Calculated properties

## Pd$_{3}$Al$_{2}$ in Pnma, No. 62
r²SCAN results
shear modulus of elasticity: 47 GPa
elastic modulus: 130 GPa

## Ca$_{3}$MgTe$_{4}$ in P4/mmm, No. 123
r²SCAN+rVV10 results
ρ: 4.44 g/cc
energy relative to the most stable decomposition products: 36 meV/atom
E$_{coh}$: 3.98 eV/atom

## La32SbN31 in Pm-3m
r²SCAN results
V/N: 19 Å³ per atom

## CsCeCdTe3 in Cmcm
r²SCAN+rVV10 results
shear modulus of elasticity: 12 GPa
elastic modulus: 31 GPa

## ordered Sn$_{0.5}$Ge$_{0.5}$O$_{2}$ in Cmmm, No. 65
HSE results
calculated minimum direct band gap: 2.97 eV
calculated band gap in the presence of spin-orbit coupling: 2.97 eV

## Gd$_{3}$Cu$_{2}$ZnSb$_{4}$ in I$\bar{4}$2d, No. 122
HSE results
calculated bandgap: 0.0 eV

## CrTeBr in Pmmn
r²SCAN+rVV10 results
energy per unit area required to peel a layer from the bulk: 17.1 meV/Å^2

## K$_{2}$(NO$_{2}$)(NO$_{3}$) in Ima2, No. 46
r²SCAN results
ρ: 2.24 g/cc
energy relative to the most stable decomposition products: 30 meV/atom
E$_{coh}$: 3.83 eV/atom

## AlTi$_{4}$N$_{3}$ in P6$_{3}$/mmc, No. 194
r²SCAN, Reuss's bound at 300 K results
B$_{R}$ (300 K, r2SCAN): 202.9 GPa
lab value: bulk modulus 216 GPa (powder, synchrotron X-ray diffraction in a diamond anvil cell to 55 GPa)

## Sc$_{11}$W$_{12}$MoO$_{48}$ in P2/m, No. 10
r²SCAN+U results
shear modulus of elasticity: 101 GPa
elastic modulus: 263 GPa

## (2 1 0)-oriented Ti$_{6}$AlSb surface in Pm$\bar{3}$, No. 200
GGA-PBEsol results
surface energy γ: 1.9 J m⁻²

## ordered Hf$_{0.75}$Ti$_{0.25}$N in R$\bar{3}$m, No. 166
r²SCAN results
shear modulus of elasticity: 175 GPa
elastic modulus: 433 GPa